{"compound": "TaMoS4", "space_group": "P-6m2", "method": "PBE+D3(BJ)", "mass per unit volume [g cm⁻³]": 6.208, "mean nearest-neighbour distance [Å]": 2.433, "lattice parameter a [Å]": 3.228, "lattice parameter c [Å]": 12.01, "mean distance d_avg of the 6 nearest atoms from the Ta site [Å]": 2.450}
{"compound": "MgCuW2O8", "space_group": "P2", "method": "PBE", "mass per unit volume [g cm⁻³]": 7.169, "mean nearest-neighbour distance [Å]": 1.884, "lattice parameter a [Å]": 4.715, "lattice constant b [Å]": 5.799, "lattice parameter c [Å]": 4.946, "∠(a, c) of the conventional cell [°]": 91.47}
{"compound": "LaPd2Si", "space_group": "R-3m", "method": "PBEsol", "mass per unit volume [g cm⁻³]": 8.052, "mean nearest-neighbour distance [Å]": 2.660, "lattice parameter a [Å]": 4.216, "lattice parameter c [Å]": 15.27, "mean distance d_avg of the 6 nearest atoms from the Pd site [Å]": 2.626}
{"compound": "ZrO2", "space_group": "Pca2_1", "method": "PBEsol", "mass per unit volume [g cm⁻³]": 6.079, "mean nearest-neighbour distance [Å]": 2.066, "lattice parameter a [Å]": 5.257, "lattice constant b [Å]": 5.050, "lattice parameter c [Å]": 5.071, "mean distance d_avg of the 7 nearest atoms from the Zr site [Å]": 2.155, "expt.": "a = 5.26, b = 5.068, c = 5.077 Å (diffraction, on the paper's own axes); ZrO2 (baddeleyite, P21/c): density 5.89 g/cm³ (specific gravity)"}
{"compound": "cubic Cs2ZrI6", "system": "ε_biax = +0.8% in the (001) plane", "method": "PBEsol", "mass per unit volume [g cm⁻³]": 4.817, "mean nearest-neighbour distance [Å]": 3.119, "d_min(I–first shell) [Å]": 2.842, "longest I–neighbour distance in the first coordination sphere [Å]": 2.850, "ε_zz (z normal to the (001) plane) [%]": -0.822}
{"compound": "LaAs", "space_group": "P6_3/mmc", "system": "relaxed from the NiAs structure type", "method": "PBEsol", "mass per unit volume [g cm⁻³]": 6.024, "mean nearest-neighbour distance [Å]": 3.093, "lattice parameter a [Å]": 4.258, "lattice parameter c [Å]": 7.506, "d_min(La–any atom) [Å]": 3.093}
{"compound": "ordered In0.6Ga0.2Al0.2As", "space_group": "R3m", "method": "r²SCAN", "mass per unit volume [g cm⁻³]": 5.175, "mean nearest-neighbour distance [Å]": 2.528, "lattice parameter a [Å]": 4.195, "lattice parameter c [Å]": 51.51, "mean distance d_avg of the 4 nearest atoms from the As site [Å]": 2.573}
{"compound": "SmSbTe", "space_group": "P4/nmm", "method": "PBE", "mass per unit volume [g cm⁻³]": 7.305, "mean nearest-neighbour distance [Å]": 3.160, "lattice parameter a [Å]": 4.389, "lattice parameter c [Å]": 9.436, "mean distance d_avg of the 9 nearest atoms from the Sm site [Å]": 3.329}
{"compound": "AuSe2NbO7", "space_group": "Cmcm", "method": "r²SCAN+D3(BJ)", "mass per unit volume [g cm⁻³]": 6.085, "mean nearest-neighbour distance [Å]": 1.818, "lattice parameter a [Å]": 10.40, "lattice constant b [Å]": 8.062, "lattice parameter c [Å]": 7.289, "mean distance d_avg of the 4 nearest atoms from the Au site [Å]": 2.400}
{"compound": "CSi2", "space_group": "P-3m1", "method": "r²SCAN", "mass per unit volume [g cm⁻³]": 2.473, "mean nearest-neighbour distance [Å]": 1.996, "lattice parameter a [Å]": 3.537, "lattice parameter c [Å]": 8.452, "mean distance d_avg of the 4 nearest atoms from the C site [Å]": 2.039}
{"compound": "antifluorite Rb2Se", "space_group": "Fm-3m", "system": "ε_biax = +2.4% in the (110) plane", "method": "PBE", "mass per unit volume [g cm⁻³]": 3.015, "mean nearest-neighbour distance [Å]": 3.514, "d_min(Rb–first shell) [Å]": 3.514, "longest Rb–neighbour distance in the first coordination sphere [Å]": 3.586, "ε_zz (z normal to the (110) plane) [%]": -1.956, "expt.": "unstrained Rb2Se (Fm-3m): density 3.22 g/cm³"}
{"compound": "TiNbB2", "space_group": "P4/mmm", "method": "PBE", "mass per unit volume [g cm⁻³]": 5.644, "mean nearest-neighbour distance [Å]": 2.283, "lattice parameter a [Å]": 3.235, "lattice parameter c [Å]": 4.566, "mean distance d_avg of the 6 nearest atoms from the B site [Å]": 2.286}